Calculated properties

rev-vdW-DF2 predicts that BN [Fmm2] ((010)-plane biaxial strain: +0.5%) has an a of 2.527 Å, a unit cell dimension b of 6.600 Å, a unit-cell parameter c of 4.369 Å, a ρ of 2.262 g cm⁻³, an average nearest-neighbor distance ⟨d_NN⟩ of 1.457 Å and a shortest center-to-vertex distance in the N coordination polyhedron of 1.457 Å. In experiments on unstrained BN (cubic, zincblende, F-43m), the density is 3.48 g/cm³ (theoretical density). rSCAN gives RuIrNiAl3 [P4mm] (remark: doubtful: it includes the strain energy of another functional's geometry) a ΔH_f of -0.86 eV atom⁻¹. r²SCAN predicts that 4H-Ag [P63/mmc] has a bulk resistivity × MFP, basal plane of 8.412 10⁻¹⁶ Ω m² and a ρλ along the c-axis of 8.851 10⁻¹⁶ Ω m². r²SCAN predicts that fluorite-type LaH2 ((001)-plane biaxial strain: +3%) has a density of states within about 0.2 eV of the Fermi energy of 0.315 states/eV per atom, an average band velocity magnitude at E_F of 5.198 10⁵ m/s, a Drude plasma energy ħω_p averaged over directions of 3.892 eV, a Drude plasma frequency for light polarized in the basal plane of 3.791 eV, a bare c-axis plasma frequency ω_p,c of 4.085 eV and a direction-averaged ρλ of 17.66 10⁻¹⁶ Ω m². In experiments on LaH2 (Fm-3m), the plasma energy is 3.88 eV (film, ellipsometry). HSE06@PBE gives Ga2AlP3 [P3m1] a calculated band gap of 2.25 eV. PET-MAD-S 1.6 (machine-learned potential) predicts that AlBNP [P3m1] ((0001) in-plane biaxial strain of +2.4%, no out-of-plane cell relaxation) has an elastic strain energy of 16.86 meV atom⁻¹ and a direction-averaged in-plane stress σ_ip (positive for tension) of 9.351 GPa. r²SCAN predicts that GaBPSb [P3m1] ((0001)-plane biaxial strain: +3%) has an elastic strain energy of 23.92 meV atom⁻¹ and a direction-averaged in-plane stress σ_ip (positive for tension) of 6.307 GPa. PBEsol gives half-Heusler MgPtSb a C44 of 40.60 GPa, a Voigt-Reuss-Hill Poisson ratio ν_VRH of 0.337, a longitudinal acoustic velocity (polycrystalline average) of 4.077 km s⁻¹, a polycrystalline transverse sound velocity of 2.024 km s⁻¹ and an elastic Debye temperature θ_D of 246.8 K. PBE predicts that tetragonal rutile SnO2 has a direction-averaged hole mass m_h (harmonic mean) of 1.479 m₀. PBEsol predicts that CaZn2P2 [P-3m1] has a ρ of 4.171 g cm⁻³, an average nearest-neighbor distance ⟨d_NN⟩ of 2.506 Å, an a of 3.987 Å, a unit-cell parameter c of 6.733 Å and an average distance from the Zn site to its 4 nearest neighbors of 2.432 Å. Experimentally, it has a = 4.038, c = 6.836 Å (CaAl2Si2 type, X-ray diffraction). SevenNet-0 (machine-learned potential) gives antifluorite Li2S [Fm-3m] (-2.4% biaxial strain in the (111) plane) an elastic strain energy of 4.592 meV atom⁻¹ and a direction-averaged in-plane stress σ_ip (positive for tension) of -2.046 GPa. r²SCAN predicts that TaNbC2 [P-6m2] has a density of states within about 0.2 eV of the Fermi energy of 0.790 states/eV per atom, an average band velocity magnitude at E_F of 3.421 10⁵ m/s, a VRH shear modulus G of 117.1 GPa, an isotropic Young's modulus in the Voigt–Reuss–Hill (VRH) scheme of 309.8 GPa, a C11 of 501.9 GPa and a C12 of 178.6 GPa.